## Al3B2GaN6 [#156], P = 8 GPa
PET-MAD-S 1.6 (machine-learned potential) results
cell volume per atom: 9 Å3/atom

## gallium scandium nitride (Ga5ScN6) [#8]
PBEsol results
cell volume per atom: 12 Å3/atom

## Cd2Ge2I3N3 [#146]
PBEsol results
cell volume per atom: 23 Å3/atom

## Cu2NiSn [Pm]
LDA results
cell volume per atom: 13 Å3/atom
measured: Cu2NiSn (Fm-3m): volume = 13.26 Å³/atom (diffraction)

## CHfNZr [#8], (010)-plane biaxial strain: +1%
PBE results
cell volume per atom: 13 Å3/atom

## La5FePb3 [P63/mcm]
PBE results
cell volume per atom: 32 Å3/atom

## barium titanium tantalum oxide (Ba2TiTaO6) [#123], (001)-plane biaxial strain: -2.25%
vdW-DF-cx results
cell volume per atom: 13 Å3/atom

## MgZnO2 [Ima2]
MACE-MPA-0 (machine-learned potential) results
cell volume per atom: 12 Å3/atom

## FeNi intermetallic [#221]
PBE results
cell volume per atom: 12 Å3/atom
measured: FeNi (P4/mmm): volume = 11.49 Å³/atom (diffraction)

## marcasite-type OsP2, uniaxial strain ∥ [010]: +0.8%
PBE results
cell volume per atom: 15 Å3/atom
measured: unstrained OsP2 (Pnnm): volume = 14.64 Å³/atom (diffraction)

## cadmium telluride (CdTe) [#181]
PET-MAD-S 1.6 (machine-learned potential) results
cell volume per atom: 31 Å3/atom
measured: CdTe (F-43m): volume = 34.01 Å³/atom (diffraction)

## scandium indium nitride (ScInN2) [#156]
MACE-MPA-0 (machine-learned potential) results
cell volume per atom: 15 Å3/atom